At the r2SCAN+SOC level, Ti3WGeSi7 [#3] shows a density of states within about 0.4 eV of the Fermi level of 0.290 states/eV per atom.

According to HSE06 hybrid DFT, the (010) surface of LuYO4 [Cm] (7.3 Å film) has a calculated smallest direct gap of 3.906 eV.

According to HSE06 hybrid DFT, a (010) slab of cobalt phosphoselenide [#29] (11.1 Å film) has a surface energy of 0.8 J/m².

At the r2SCAN meta-GGA level, VRh [#65] shows a volume of 13 Å³ per atom. When VRh (P4/mmm) is measured, the volume is 13.58 Å³/atom (diffraction).

According to HSEsol, ScCu3Ga2 [#194] has a density of states within about 0.4 eV of the Fermi level of 0.292 states/eV per atom.

At the DFT (PBEsol) level, a (10-10) slab of CaAg4ZnGa2 [#166] (3.9 Å film) shows a density of states within about 0.2 eV of the Fermi level of 0.398 states/eV per atom.

At the r2SCAN+D3(BJ) level, the (010) surface of KGeF2Cl [P21/m] (11.7 Å film) shows an electron affinity of 2.3 eV.

According to HSE06 hybrid DFT, Zn substituting for In in Ge2BiInTe5 [P3m1] (1 in 4) (remark: doubtful: it includes the strain energy of another functional's geometry) has a substitution energy of -0.3 eV.

According to HSE06 hybrid DFT, HfNbZr2Ti4As4 [#38] has a calculated band gap of 0.0 eV.

At the r2SCAN meta-GGA level, a neutral In vacancy (13-fold site) in Ti4WIn3 [#123] (32-atom cell, from the pure elements) shows a formation energy of 1.9 eV.

According to r2SCAN+D3(BJ), Ta at the W position (site 2 of 2) in Nb2W2S7Te [#156] (1 in 6) has a density of states within about 0.4 eV of the Fermi level of 0.491 states/eV per atom.

According to rev-vdW-DF2, SnTaVS6 [Cm] has a density of states within about 0.2 eV of the Fermi level of 0.418 states/eV per atom, a spin polarisation near the Fermi level of 30.80 % and a largest spin moment on one atom of 0.859 μB.

At the HSE06 hybrid DFT level, Au6AgIn3 [#11] shows a density of states within about 0.4 eV of the Fermi level of 0.252 states/eV per atom.

According to DFT (PBEsol), a (100) film of Sc3SiN (about 9 Å thick (on the ordered crystal's own axes)) has a work function of 2.4 eV.

According to r2SCAN+rVV10, a (110) slab of Sc2IrAl [#123] (4.7 Å film) has a work function of 3.9 eV.

At the BEEF-vdW level, a neutral N vacancy (next to 1 Cr and 5 Ti) in Ti4CrCN4 [#12] (30-atom cell, from the pure elements) (remark: not the ground state; doubtful: it includes the strain energy of another functional's geometry) shows a formation energy of 2.0 eV.

According to r2SCAN meta-GGA, Zr at the Ti position in monoclinic barium orthotitanate (1 in 4) has a lattice constant a of 6.213 Å, a lattice constant b of 7.721 Å, a lattice constant c of 11.93 Å, a mean distance from the doped site to its 4 nearest neighbours of 1.961 Å and a change in volume per atom of 2.253 %.

At the HSE06 hybrid DFT level, a neutral Sc vacancy (site 3 of 3) in Sc5SbTe5 [#2] (33-atom cell) shows a density of states within about 0.4 eV of the Fermi level of 0.256 states/eV per atom.

At the DFT (PBEsol) level, FeCo4Ni2Pd [Pm] shows a density of states within about 0.4 eV of the Fermi level of 1.081 states/eV per atom, a spin polarisation near the Fermi level of -62.27 %, a largest spin moment on one atom of 2.594 μB and an energy of mixing from FeCo4Pd3 and FeCo4Ni3 in the Pm structure of 11.00 meV/atom.

At the r2SCAN meta-GGA level, the (001) surface of YZn3 [Pnma] (5.0 Å film) shows a density of states within about 0.2 eV of the Fermi level of 0.816 states/eV per atom.

At the HSE06 hybrid DFT level, a neutral Ga vacancy (site 3 of 4) in Y2AgGa9 [#123] (24-atom cell, from the pure elements) (remark: doubtful: it includes the strain energy of another functional's geometry) shows a formation energy of 0.7 eV.

At the DFT (PBEsol) level, Ti4SiC2Sb [#187] shows a formation energy of -0.8 eV per atom.

At the HSE06 hybrid DFT level, a (100) slab of Ga2AsSb [#31] (4.2 Å film) shows an electron affinity of 3.6 eV.

At the DFT (PBEsol) level, Au5In [#155] (remark: doubtful) shows a density of states within about 0.4 eV of the Fermi level of 0.339 states/eV per atom.